Computed values

* Mg2(H2PO2)3(OH) (space group C2): DFT-PBE mass density 1.41 g cm⁻³, E$_{hull}$ (compound itself excluded from the hull) 64 meV per atom, E$_{coh}$ per atom 4.10 eV/atom
* GaAsH2 (space group P213): DFT (r2SCAN) ΔH$_{f}$ -0.06 eV/atom
* B2O3-I (space group P3121): DFT-PBE cell volume per atom 10.0 Å3/atom [measured: volume 9.05 Å³/atom (diffraction)]
* Ga12 Rh1 U4 (space group No. 229): DFT (r2SCAN) net spin moment 0.00 μB per atom
* Cs2CaThO4 (space group Pnnm): hybrid DFT (HSE06) calculated VBM–CBM gap 4.07 eV
* NiO$_{4}$PTl (space group Pna2$_{1}$): r²SCAN+U net spin moment 0.00 μB per atom
* Ba2ReO4 (space group I4/mmm): r²SCAN+rVV10 cell volume per atom 15.4 Å3/atom
* PtIn2 (space group Fm-3m): DFT (r2SCAN) net spin moment 0.00 μB per atom
* germanium-III: DFT-PBE net spin moment 0.00 μB per atom
* Cs$_{3}$BiCl$_{6}$ (cesium hexachlorobismuthate(III)) (space group R$\bar{3}$c): hybrid DFT (HSE06) calculated minimum direct energy gap 5.12 eV
* Cl$_{6}$CoCrCs (space group F$\bar{4}$3m): DFT (r2SCAN) cell volume per atom 25.4 Å3/atom
* AlBr$_{6}$Sb (space group Cm): r²SCAN+rVV10 cell volume per atom 34.0 Å3/atom
* AsAuSr$_{2}$ (space group Fm$\bar{3}$m): DFT-PBE ΔH$_{f}$ -0.97 eV/atom
* Ca$_{5}$IrZn$_{4}$ (space group P$\bar{1}$): DFT (r2SCAN) cell volume per atom 25.4 Å3/atom
* LiNaS (space group P4/nmm): derived from G0W0 with the Bethe-Salpeter equation (from r²SCAN) calculated optical bandgap mismatch relative to a target of 5.2 eV 0.13 eV
* hexagonal potassium bismuthide (space group P6$_{3}$/mmc): r²SCAN+rVV10 bulk modulus K 13 GPa